NaErTe₂ (R-3m) | r2SCAN meta-GGA (remark: without LO-TO splitting) | highest optical phonon frequency at Γ: 156 1/cm
Hf5Zn2Al (I4/mmm) | PET-MAD-S 1.6 (machine-learned potential) (remark: without LO-TO splitting) | highest optical phonon frequency at Γ: 255 1/cm
Mg₃LuTe₄ (Cmmm) | PET-OMat-S (machine-learned potential) (remark: without LO-TO splitting) | highest optical phonon frequency at Γ: 234 1/cm
HfFe₄Ag (F-43m) | HSE06 hybrid DFT (remark: without LO-TO splitting) | highest optical phonon frequency at Γ: 343 1/cm
In₂S₂Se (R-3m) | rev-vdW-DF2 (remark: without LO-TO splitting) | highest optical phonon frequency at Γ: 273 1/cm
CuInSe₂ (R-3m) | HSE06 hybrid DFT (remark: without LO-TO splitting) | highest optical phonon frequency at Γ: 180 1/cm; vs measured: CuInSe2 (I-42d): highest zone-centre phonon 212 cm⁻¹ (unpolarised far-infrared reflectivity)
β-brass (CuZn), (111) plane strained biaxially by +1.5% | PET-OMAD-S (machine-learned potential) (remark: without LO-TO splitting) | highest optical phonon frequency at Γ: 209 1/cm
Sc₂PbZrO₆ (R3) | SevenNet-l3i5+D3(BJ) (machine-learned potential) (remark: without LO-TO splitting) | highest optical phonon frequency at Γ: 636 1/cm
CuNi₂Sn (P4/mmm) | PET-OMat-S (machine-learned potential) (remark: without LO-TO splitting) | highest optical phonon frequency at Γ: 234 1/cm
nickeline (NiAs) | DFT-LDA (remark: without LO-TO splitting) | highest optical phonon frequency at Γ: 317 1/cm
Pb₂TiSnO₆ (P4/mmm) | MACE-MPA-0 (machine-learned potential) (remark: without LO-TO splitting) | highest optical phonon frequency at Γ: 704 1/cm
Ba₃V₂O₇ (I4/mmm) | PET-OMat-S (machine-learned potential) (remark: without LO-TO splitting) | highest optical phonon frequency at Γ: 597 1/cm
ULa2O6 (P-3m1) | LDA+U (remark: without LO-TO splitting) | highest optical phonon frequency at Γ: 681 1/cm
Cs2MgZnP2 (P-4m2) | PET-OMat-S (machine-learned potential) (remark: without LO-TO splitting) | highest optical phonon frequency at Γ: 318 1/cm
CaRh₃Si₂ (P6/mmm) | HSE06 hybrid DFT (remark: without LO-TO splitting) | highest optical phonon frequency at Γ: 422 1/cm
Cu₂MnGa (Fm-3m) | DFT (PBEsol) (remark: without LO-TO splitting) | highest optical phonon frequency at Γ: 234 1/cm